## orthorhombic Co2 Ni1 Pt1 [Cmmm, #65]
SCAN results
electronic density of states near the Fermi level (within about 0.2 eV): 0.708 states/eV per atom
average band velocity magnitude at E_F: 4.178 10⁵ m/s
spin polarization near E_F: -58.11 %
highest spin magnetic moment among all atomic sites: 2.007 μ_B

## HgZn2SeTe2 [P3m1], at 4 GPa
Stillinger-Weber (force field) results
remark: without LO-TO splitting
highest optical phonon frequency at Γ: 321 cm^-1

## monoclinic titanium orthosilicate (TiSiO4) [P2, #3]
rigid-ion Morse (force field) results
remark: without LO-TO splitting
highest optical phonon frequency at Γ: 1027 cm^-1

## trigonal Au1 Co2 Cu1 Sn2 [P-3m1, #164]
PBE results
volumetric mass density: 11.00 g cm⁻³
⟨d_NN⟩: 2.624 Å
a: 4.445 Å
c-axis length: 5.430 Å
avg. NN distance at the Co site (11 neighbors): 2.781 Å

## Ti2PdZn [P4/mmm], -2% biaxial strain in the (001) plane
PBEsol results
remark: without LO-TO splitting
highest optical phonon frequency at Γ: 248 cm^-1

## rhombohedral ordered MgGe0.5Si0.5O3 [R3, #146], (0001)-plane biaxial strain: +2%
rigid-ion Morse (force field) results
mean atomic volume: 9.9 Å³ per atom

## NbAl2 [Fm-3m]
r²SCAN results
volumetric mass density: 4.043 g cm⁻³
⟨d_NN⟩: 2.696 Å
a: 6.226 Å
avg. NN distance at the Nb site (8 neighbors): 2.696 Å

## Cu3Au-type La3In
PET-OMat-S (machine-learned potential) results
longitudinal wave speed c_L in a polycrystal: 2.924 km/s
transverse elastic wave velocity in the polycrystal: 1.527 km/s
Debye temperature Θ_D from the average sound velocity: 159.1 K

## monoclinic Cu1 Zr1 [Cm, #8], (100)-plane biaxial strain: -1.2%
PBEsol results
a: 6.499 Å
lattice constant b: 8.066 Å
c-axis length: 5.290 Å
volumetric mass density: 7.642 g cm⁻³
⟨d_NN⟩: 2.597 Å
smallest first-neighbour distance of copper: 2.502 Å
measured: unstrained Cu1 Zr1 (amorphous, metallic glass): density 7.33 g/cm³

## wurtzite GaAs [P63mc]
r²SCAN results
mean atomic volume: 22.8 Å³ per atom
measured: GaAs (F-43m): volume 22.59 Å³/atom (diffraction)

## KCuVN2 [P-4m2], -1% biaxial strain in the (001) plane
PBEsol results
a: 3.456 Å
c-axis length: 6.172 Å
volumetric mass density: 4.091 g cm⁻³
⟨d_NN⟩: 2.125 Å
smallest first-neighbour distance of nitrogen: 1.969 Å
first-shell N bond distance (max.): 1.969 Å

## monoclinic Nb1 O8 Ti2 W1 [Pm, #6], (001)-plane biaxial strain: -0.5%
r²SCAN results
first-shell W bond distance (max.): 2.044 Å
strain perpendicular to the (001) plane: 0.617 %

## monoclinic Cr1 Mo1 N2 [Cm, #8], (100)-plane biaxial strain: +2.4%
SCAN results
calculated E_gap: 0.00 eV

## orthorhombic B1 In1 N2 [Pmm2, #25]
LAK results
calculated E_gap: 0.52 eV

## rutile titanium(IV) oxide [P4_2/mnm, #136], uniaxial strain ∥ [100]: +2%
GW (G₀W₀@PBEsol) results
calculated lowest direct bandgap: 3.407 eV
measured: unstrained TiO2 (rutile, P42/mnm): smallest direct gap 3.2 eV

## orthorhombic O2 Pd1 Zn1 [Pmna, #53], (010)-plane biaxial strain: +2%
PBE results
m_e*: 0.48 m_e

## cubic potassium bromide (KBr) [Fm-3m, #225], constrained to the KI lattice
r²SCAN results
shear modulus (VRH average): 4.84 GPa
VRH Young's modulus: 10.71 GPa
elastic constant C11: 9.66 GPa
elastic constant C12: 1.95 GPa
elastic constant C44: 5.64 GPa
measured: unstrained KBr (cubic, Fm-3m): Young's modulus 26.9 GPa (single crystal); unstrained KBr (rock salt, Fm-3m): shear modulus 7.9 GPa (single crystal, 300 K, Hill average of single-crystal constants, ultrasonic pulse)

## zinc-blende aluminium nitride, (111)-plane biaxial strain: -1%
PBE results
m_e*: 0.37 m_e

## α-tungstia [P4/nmm, #129], -4.5% (110) biaxial strain, out-of-plane dimension fixed
MACE-MPA-0 (machine-learned potential) results
remark: doubtful; without LO-TO splitting
highest optical phonon frequency at Γ: 1151 cm^-1

## MgSn2ZnO4 [P4mm]
SevenNet-0 (machine-learned potential) results
remark: doubtful: it includes the strain energy of another functional's geometry
formation enthalpy: -1.49 eV atom⁻¹

## NbSSe, sheet
PBE results
remark: doubtful
work function Φ: 5.99 eV

## beta-tritin tetranitride [P6_3/m, #176]
PBEsol results
softest optical mode frequency at q = 0 (negative if unstable): 28.97 cm^-1

## cubic SrVO3 [Pm-3m], +0.5% biaxial strain in the (111) plane
PBE results
calculated E_gap: 0.00 eV

## hexagonal C2 Hf1 Si1 [P6_3mc, #186], (0001)-plane biaxial strain: -0.8%
mBJ results
remark: doubtful
harmonic mean of the directional hole effective masses: 1.189 m_e

## monoclinic Al1 As5 In6 Sb2 [Cm, #8], uniaxial strain ∥ [010]: +0.5%
PBEsol results
first-shell Sb bond distance (max.): 2.809 Å
strain averaged over the two transverse directions: -0.140 %

## Al2NP [P3m1]
PBE results
mean atomic volume: 15.2 Å³ per atom

## rhombohedral Al2 In1 O6 Sc1 [R3, #146], (11-20)-plane biaxial strain: +1%
RPBE results
strain energy per atom: 1.860 meV atom⁻¹
avg. in-plane stress (+ = tension): 2.807 GPa

## cubic Li3 Nb1 S4 [P-43m, #215]
LDA results
calculated E_gap: 2.72 eV

## hexagonal Fe3 Mn1 [P-6m2, #187]
PBEsol results
remark: doubtful
energy relative to the Cmmm phase: -64.37 meV atom⁻¹

## rhombohedral Co1 Rh1 [R-3m, #166]
PBE results
volumetric mass density: 10.48 g cm⁻³
⟨d_NN⟩: 2.611 Å
a: 2.643 Å
c-axis length: 12.71 Å
closest interatomic contact involving rhodium: 2.611 Å

## orthorhombic O3 Pb1 Ru1 S1 [Amm2, #38]
PBEsol results
mean atomic volume: 14.5 Å³ per atom

## Mn3Fe3GaSi [R3m]
PBE results
remark: doubtful
a: 4.025 Å
c-axis length: 19.88 Å
volumetric mass density: 7.686 g cm⁻³
⟨d_NN⟩: 2.420 Å
smallest first-neighbour distance of iron: 2.370 Å
first-shell Fe bond distance (max.): 2.877 Å